DFT results

NiSnO₃ [R3̄], -1.5% [112̄0] uniaxial strain by HSE06 => frequency of the lowest Γ-point optical mode (negative values denote imaginary frequencies) 150.0 cm^-1
SrLa2O2F4 [I4/mmm] by r2SCAN => frequency of the lowest Γ-point optical mode (negative values denote imaginary frequencies) 32.53 cm^-1
HfW2Si6 [C222] by PBEsol => frequency of the lowest Γ-point optical mode (negative values denote imaginary frequencies) 120.0 cm^-1, electron-phonon coupling strength λ 0.377, electronic MFP λe (T = 300 K) 7.261 nm
CdO [R3m], [0001] axis strained by +2%, remaining dimensions unchanged by PBEsol => frequency of the lowest Γ-point optical mode (negative values denote imaginary frequencies) 45.80 cm^-1
Ba3HfZr2O9 [P-3m1] by r2SCAN => frequency of the lowest Γ-point optical mode (negative values denote imaginary frequencies) 88.32 cm^-1, ε∞ (isotropic average) 4.435, static refractive index n(0) averaged over directions 2.106, optical anisotropy Δn (ne − no) 0.000
chalcopyrite ZnSnAs2 [I-42d], +1% biaxial strain in the (001) plane, other dimensions held by r2SCAN => frequency of the lowest Γ-point optical mode (negative values denote imaginary frequencies) 67.50 cm^-1
ordered Cs₀.₅Rb₀.₅Te [Pmc2₁], biaxially strained by +2% in the (001) plane, cell otherwise fixed by PET-OMat-S+D3(BJ) (machine-learned potential) => frequency of the lowest Γ-point optical mode (negative values denote imaginary frequencies) 27.03 cm^-1
B₃N₂P [I4̄m2] by PBEsol => frequency of the lowest Γ-point optical mode (negative values denote imaginary frequencies) 349.0 cm^-1, ε∞ (isotropic average) 7.927, orientation-averaged phonon thermal conductivity at room temperature 195.9 W m⁻¹ K⁻¹, κL (⊥ c, 300 K) 220.0 W m⁻¹ K⁻¹, mean phonon thermal conductivity κph at room temperature, excluding phonon-isotope scattering 215.2 W m⁻¹ K⁻¹, static refractive index n(0) averaged over directions 2.816
ordered ZnTe₀.₇₅Se₀.₂₅ [Amm2] by PET-OMAD-S (machine-learned potential) => frequency of the lowest Γ-point optical mode (negative values denote imaginary frequencies) 14.61 cm^-1
Mg₃Zn₂Se₂Te₃ [R3m], biaxially strained by +3% in the (101̄0) plane, cell otherwise fixed by r2SCAN => frequency of the lowest Γ-point optical mode (negative values denote imaginary frequencies) 30.89 cm^-1
Na₂WO₄ [I4̄2m] by r2SCAN => frequency of the lowest Γ-point optical mode (negative values denote imaginary frequencies) 118.3 cm^-1, ε∞ (isotropic average) 2.218, static refractive index n(0) averaged over directions 1.489, optical anisotropy Δn (ne − no) 0.020; vs lab value: Na2WO4 (Fd-3m): refractive index 1.679 (powder, at 589 nm, grain immersion)
TaRu₃In₂ [P4/mmm] by PET-MAD-S 1.6 (machine-learned potential) => frequency of the lowest Γ-point optical mode (negative values denote imaginary frequencies) 79.05 cm^-1
Cs₂SrPbBi₂ [P4̄m2] by HSE12 => frequency of the lowest Γ-point optical mode (negative values denote imaginary frequencies) 20.24 cm^-1
ordered Mg₀.₅Zn₀.₅S [I4̄2d], +1% [110] uniaxial strain by HSE06 => frequency of the lowest Γ-point optical mode (negative values denote imaginary frequencies) 104.2 cm^-1
ZnRh2In [Fm-3m] by HSE06 => frequency of the lowest Γ-point optical mode (negative values denote imaginary frequencies) 177.7 cm^-1
YHBr₂ [P6₃/mmc], -1.2% (0001) biaxial strain by rVV10 => frequency of the lowest Γ-point optical mode (negative values denote imaginary frequencies) 19.90 cm^-1
HgZn₄Te₄S [I4̄] by HSE06 => frequency of the lowest Γ-point optical mode (negative values denote imaginary frequencies) 46.35 cm^-1
Ba₃CuN₂O [P4/mmm] by HSE06 => frequency of the lowest Γ-point optical mode (negative values denote imaginary frequencies) 63.17 cm^-1
HfSnO₄ [I4₁/amd] by PET-MAD-S 1.6 (machine-learned potential) => frequency of the lowest Γ-point optical mode (negative values denote imaginary frequencies) 76.17 cm^-1
La₃Y₃Bi₃Te₂Se [Cm], at 1 GPa by PET-MAD-S 1.6 (machine-learned potential) => frequency of the lowest Γ-point optical mode (negative values denote imaginary frequencies) 41.10 cm^-1
ZnCd₂C₃N₆ [C2/m] by r2SCAN+D3(BJ)-ATM => frequency of the lowest Γ-point optical mode (negative values denote imaginary frequencies) 85.58 cm^-1, ε∞ (isotropic average) 4.276, static refractive index n(0) averaged over directions 2.068
In₂GaAlP₄ [Pm] by r2SCAN => frequency of the lowest Γ-point optical mode (negative values denote imaginary frequencies) 57.27 cm^-1
LaCo₂Al₂B [P4/mmm] by PET-OMat-S (machine-learned potential) => frequency of the lowest Γ-point optical mode (negative values denote imaginary frequencies) 105.7 cm^-1
Ga2AlAs3 [I-4m2], at 1 GPa by PBEsol => frequency of the lowest Γ-point optical mode (negative values denote imaginary frequencies) 70.35 cm^-1, orientation-averaged phonon thermal conductivity at room temperature 30.98 W m⁻¹ K⁻¹, κL (⊥ c, 300 K) 33.44 W m⁻¹ K⁻¹, mean phonon thermal conductivity κph at room temperature, excluding phonon-isotope scattering 31.40 W m⁻¹ K⁻¹
ordered Zn₀.₅Hg₀.₅O [R3̄m] by r2SCAN => frequency of the lowest Γ-point optical mode (negative values denote imaginary frequencies) 94.47 cm^-1
HfZrSn [P4/nmm] by r2SCAN => frequency of the lowest Γ-point optical mode (negative values denote imaginary frequencies) 78.26 cm^-1
NiZnGa [P4₂/mmc] by PBEsol => frequency of the lowest Γ-point optical mode (negative values denote imaginary frequencies) 66.28 cm^-1, ab-plane electron-phonon resistivity at room temperature 6.353 uOhm cm, c-axis electron-phonon resistivity at room temperature 10.61 uOhm cm, electron-phonon coupling strength λ 0.260, electronic MFP λe (T = 300 K) 14.78 nm
RbKMgH₄ [I4mm], at 10 GPa by r2SCAN => frequency of the lowest Γ-point optical mode (negative values denote imaginary frequencies) 114.0 cm^-1, ε∞ (isotropic average) 3.231, static refractive index n(0) averaged over directions 1.798, optical anisotropy Δn (ne − no) -0.019
SrZnGa2O5 [C2] by SevenNet-0+D3(BJ) (machine-learned potential) => frequency of the lowest Γ-point optical mode (negative values denote imaginary frequencies) 44.55 cm^-1
Mo₃S₃Se₂Te [P3m1], +1.6% [11̄00] uniaxial strain by r2SCAN+D3(BJ) => frequency of the lowest Γ-point optical mode (negative values denote imaginary frequencies) 21.08 cm^-1
CsZnBiF₆ [P312] by PBEsol => frequency of the lowest Γ-point optical mode (negative values denote imaginary frequencies) -33.41 cm^-1, ε∞ (isotropic average) 2.329, static refractive index n(0) averaged over directions 1.526, optical anisotropy Δn (ne − no) -0.095
LiSrZnF₆ [P312], -0.75% (0001) biaxial strain by PBEsol => frequency of the lowest Γ-point optical mode (negative values denote imaginary frequencies) 82.35 cm^-1